Crystal & Space group & Case & Theory & Remark & Calculated minimum direct energy gap [eV] & measured \\
\hline
tetragonal Ga$_{4}$NPAs$_{2}$ & I$\bar{4}$2m, tetragonal & (100) surface, 10.6 Å film & DFT (PBEsol) & - & 0.373 & - \\
monoclinic In$_{2}$Cs$_{2}$As$_{2}$O & C2/m, monoclinic & (010) surface, 6.5 Å film & r2SCAN meta-GGA & - & 1.126 & - \\
monoclinic Sb$_{6}$S$_{2}$Se$_{2}$Te$_{5}$ & C2/m, monoclinic & - & HISS & - & 0.787 & - \\
monoclinic YHOSe & P2$_{1}$/m, monoclinic & (100) surface, 20.6 Å film & HSE06 hybrid DFT & - & 3.635 & - \\
monoclinic AlIn$_{2}$As$_{3}$ & C2, monoclinic & - & HSE12 & - & 1.369 & - \\
monoclinic SnHf$_{3}$S$_{8}$ & P2/m, monoclinic & isolated sheet, 1 layer & r²SCAN+rVV10 & - & 1.863 & - \\
trigonal Ga$_{2}$BP$_{3}$ & P3m1, trigonal & (11$\bar{2}$0) surface, 3.6 Å film & HISS & - & 2.823 & - \\
monoclinic hafnium oxide & - & (110) surface, 3.6 Å film & r²SCAN+D3(BJ) & - & 4.606 & bulk HfO2 (monoclinic, P21/c): smallest direct gap 5.61 eV (powder, 300 K, diffuse reflectance) \\
MgCd4S3Se2 & R3m & (11-20) surface, 4.2 Å film & MS0 & - & 2.619 & - \\
monoclinic BeMgSe$_{2}$ & Cm, monoclinic & (010) surface, 9.6 Å film & HISS & - & 4.131 & - \\
Mo2S3Te & P2/m & sheet, 1 layer & r²SCAN+D3(BJ)+SOC & - & 1.551 & - \\
tetragonal Sc$_{2}$YN$_{3}$ & P4/nmm, tetragonal & (100) surface, 8.2 Å film & MS-PBEl & doubtful: the gap is so narrow that the bands may be crossed or inverted & 0.016 & - \\
orthorhombic ZnLiCl$_{3}$ & Cmc2$_{1}$, orthorhombic & isolated sheet, 2 layers & GLLB-SC & - & 7.491 & - \\
orthorhombic PdY$_{2}$Ge & Amm2, orthorhombic & (010) surface, 3.9 Å film & HSE06 hybrid DFT & - & 0.506 & - \\
Tl2Cu2HfSe4 & C2/m & (010) surface, 3.8 Å film & r2SCAN meta-GGA & - & 1.404 & - \\
zinc blende indium phosphide & - & - & WC & - & 0.503 & band gap 1.35 eV (300 K) \\
monoclinic ZnLiNaO$_{2}$ & C2/m, monoclinic & (100) surface, 5.3 Å film & HISS & - & 4.123 & - \\
monoclinic Sn$_{3}$Pb$_{3}$SeTe$_{5}$ & P2/m, monoclinic & - & HSE06 hybrid DFT & - & 0.146 & - \\
monoclinic AgCsS$_{3}$ & C2/c, monoclinic & (010) surface, 12.9 Å film & HSE06 hybrid DFT & - & 2.689 & - \\
monoclinic ZrIn$_{2}$F$_{6}$ & C2/m, monoclinic & (010) surface, 7.7 Å film & HSE12s & - & 4.351 & - \\
BaMg2As2 & I4/mmm & (100) surface, 8.6 Å film & DFT (PBEsol) & - & 0.380 & - \\
MgGa2GeN4 & I-42m & (100) surface, 4.6 Å film & HSE12 & - & 0.551 & - \\
monoclinic Zn$_{2}$Cs$_{2}$STe$_{2}$ & C2/m, monoclinic & - & PBEsol+D3(BJ) & - & 1.627 & - \\
monoclinic Pb$_{2}$SeO$_{4}$F$_{2}$ & C2/c, monoclinic & - & HSE06 hybrid DFT & - & 4.995 & - \\
CdCaCs$_{2}$I$_{6}$ & - & film with its surfaces parallel to the (10$\bar{1}$0) planes, about 7 Å thick, with Br for the outermost I & HISS & - & 4.271 & - \\
lithium azide (LiN$_{3}$) & - & (010) surface, 9.9 Å film & HSE06 hybrid DFT & - & 5.269 & - \\
Sr2RuH6 & Fm-3m & (111) surface, 13.0 Å film & DFT (PBEsol) & - & 2.209 & - \\
tetragonal SnSrRb$_{2}$Te$_{4}$ & I$\bar{4}$2m, tetragonal & - & HSE06 hybrid DFT & - & 2.017 & - \\
cubic KCsSiH$_{6}$ & F$\bar{4}$3m, cubic & (110) surface, 11.4 Å film & SCAN & - & 2.646 & - \\
monoclinic ordered In$_{0.4}$Al$_{0.6}$P$_{0.8}$Sb$_{0.2}$ & Cm, monoclinic & (010) surface, 4.1 Å film & HSE06 hybrid DFT & - & 2.669 & - \\
RbK2H2F & I4/mmm & (110) surface, 11.2 Å film & DFT (PBEsol) & - & 3.002 & - \\
monoclinic ordered AlAs$_{0.4}$Sb$_{0.6}$ & Cm, monoclinic & (010) surface, 6.3 Å film & HSE12s & - & 0.847 & - \\